Simulation summary

According to GFN1-xTB (tight binding), spinel magnesium gallate (at 6 GPa) has a V/N of 10.5 Å3/atom. According to MACE-MPA-0 (machine-learned potential), ZrCoH3 (zirconium cobalt hydride) (space group Cmcm, orthorhombic) has a V/N of 7.8 Å3/atom. At the rev-vdW-DF2 level, 2H-SnS2 (space group P-3m1) (remark: without LO-TO splitting) shows a top zone-centre optical mode of 319 cm-1. In the lab, it shows a highest zone-centre phonon of 339 cm⁻¹ (single crystal, room-temperature far-infrared reflectivity). At the DFT-LDA level, hexagonal WC (space group P-6m2) (remark: without LO-TO splitting) shows a top zone-centre optical mode of 634 cm-1. According to LAK, Zr2SrPbO6 (space group Fm-3m, cubic) has a theoretical bandgap of 3.67 eV. At the mBJ level, Sr2ScNbO6 (space group P4/mmm) shows an electron effective mass m* of 0.56 m0. According to DFT-LDA, CoAgCu2 (space group C2/m) (+3% biaxial strain in the (001) plane) has a magnetic moment of 0.38 μB/atom. At the DFT (PBEsol) level, Sr2MnFeO6 (space group Fm-3m) shows a magnetic moment of 0.69 μB/atom. According to DFT (PBEsol), ZnCdMgO3 (space group P3m1, trigonal) has a V/N of 13.2 Å3/atom. At the PBE+D3 level, Cd3HgSe2Te2 (space group Pmm2) (remark: doubtful: the gap is so narrow that the bands may be inverted) shows a directional harmonic mean hole mass ⟨1/mh*⟩⁻¹ of 0.066 m0. At the GFN1-xTB (tight binding) level, ordered GaP0.375As0.625 (space group P2, monoclinic) (-1.5% uniaxial strain along [100]) shows an energy relative to the unstrained structure of 1.424 meV atom⁻¹ and a uniaxial tensile stress (negative in compression) of -1.353 GPa. At the DFT (PBE) level, PbZrO3 (PZO) (space group Amm2, orthorhombic) shows a V/N of 15.0 Å3/atom. Experimentally, it has a volume of 14.36 Å³/atom (diffraction).